| crystal | space group | system | method | remark | result | measured |
|---|---|---|---|---|---|---|
| cupric oxide(101) slab | P42/mmc | slab thickness = 10.3 Å | PBE | - | WF 5.45 eV | CuO (C2/c): work function = 5.34 eV (photoelectric threshold of semiconductor, surface possibly not fully clean) |
| VMo2GeSi5(010) slab | Cm | slab thickness = 4.5 Å | PBEsol | - | density of states N(E) averaged over approximately E_F ± 0.2 eV 0.661 states/eV per atom | - |
| hcp cadmium(0001) slab | - | slab thickness = 10.6 Å | LDA | - | computed band gap E_g 0.00 eV | bulk Cd (P63/mmc): band gap = 0 eV (a metal, no gap) |
| Pb2SSe | P4/mmm | (110) surface, 12.0 Å film | LDA | doubtful: it includes the strain energy of another functional's geometry | γ_surf 0.29 J m⁻² | - |
| epsilon-manganese(0001) slab | - | slab thickness = 12.0 Å | PBE | doubtful | density of states N(E) averaged over approximately E_F ± 0.2 eV 1.162 states/eV per atom | - |
| L21 NbNi2Al(110) slab | - | slab thickness = 8.4 Å | LDA | - | density of states N(E) averaged over approximately E_F ± 0.2 eV 0.810 states/eV per atom | - |
| SrCdZnAs2 | P3m1 | - | PET-OMAD-S (machine-learned potential) | - | G_VRH 28.30 GPa; Young's modulus (Voigt–Reuss–Hill average) 72.34 GPa; stiffness matrix element C11 102.8 GPa; stiffness matrix element C12 34.22 GPa; stiffness matrix element C13 32.33 GPa; stiffness matrix element C33 87.41 GPa | - |
| ordered Hf0.25Ti0.75O2 | C222 | neutral Ti vacancy (site 2 of 2), 36-atom host supercell | HSE03 | - | computed widest band gap in the vicinity of the Fermi level 2.059 eV; computed E_LUMO − E_HOMO 1.352 eV; M_tot per cell 2 μ_B; maximum atom-resolved spin moment 0.808 μ_B | - |
| GaAlGeO5 | Pc | - | r2SCAN | - | computed band gap E_g 3.82 eV | - |
| rock-salt niobium carbide(001) slab | - | slab thickness = 6.7 Å | PBE | doubtful: it includes the strain energy of another functional's geometry | γ_surf 1.30 J m⁻² | NbC (Fm-3m): mean surface energy = 2.35 J/m² |
| triiron silicide | Fm-3m | - | PBE | doubtful: the average over energy may be far from the value at the Fermi level itself, and can even change the other way | spin polarization ratio near the Fermi energy 29.52 % | - |
| ordered In0.6Al0.4P0.4As0.6(010) slab | Cm | slab thickness = 4.1 Å | SevenNet-l3i5 (machine-learned potential) | - | γ_surf 0.50 J m⁻² | - |
| ordered WTiS2.5Te1.5 | Cm | - | LDA | doubtful: it includes the strain energy of another functional's geometry | enthalpy of formation -0.81 eV/atom | - |
| titanium trisulfide | - | two-dimensional crystal | PET-OMat-S (machine-learned potential) | - | average in-plane Young's modulus of the sheet 88.14 N/m | - |
| α-GeSe | Pnma | sheet, 2 layers | PBE0@PBE | - | computed minimum direct energy gap 1.929 eV | GeSe (Pnma): smallest direct gap = 1.52 eV (nanostructure, 4 layers, diffuse reflectance) |
| GeAsSe | Pnna | sheet, 3 layers | PBE+D3(BJ) | - | electron effective mass 0.48 m_0 | - |